C<sub>7</sub>H<sub>3</sub>ClN<sub>2</sub>O<sub>2</sub> (space group P-1, No. 2), at a pressure of 3 GPa; r2SCAN+D3(BJ); V/N 10.4 Å3/atom [experimental value: C7H3ClN2O2 (P-1) at ambient pressure: volume = 12.91 Å³/atom (294 K, diffraction)]
In2Al3PAs4 (space group Imm2); PET-OMat-S (machine-learned potential); V/N 25.2 Å3/atom
Au<sub>6</sub>TaMg (space group P4/mmm, No. 123); r2SCAN meta-GGA; V/N 17.6 Å3/atom
CuIr<sub>2</sub>Zr<sub>3</sub> (space group P4/mmm, No. 123), in the Zr<sub>3</sub>Co<sub>2</sub>Cu lattice; MS0; N(E) within ~0.2 eV of E<sub>F</sub> 0.698 states/eV per atom
Co<sub>5</sub>Te<sub>8</sub> (space group C2/m, No. 12); DFT (PBEsol); total magnetic moment per atom 0.09 μB/atom
PdSn4 (space group Ccce); r2SCAN meta-GGA (remark: doubtful); N(E) within ~0.2 eV of E<sub>F</sub> 0.381 states/eV per atom
Co<sub>7</sub>RuTa<sub>4</sub> (space group P2/m, No. 10), (001)-plane biaxial strain: +2.4%, cell clamped out of plane; GAM; total magnetic moment per atom 0.76 μB/atom
C<sub>38</sub>H<sub>22</sub> (space group P2<sub>1</sub>/c, No. 14); r2SCAN meta-GGA (remark: doubtful: the result may have an error that comes from the set-up or the analysis); electron effective mass 3.26 m_e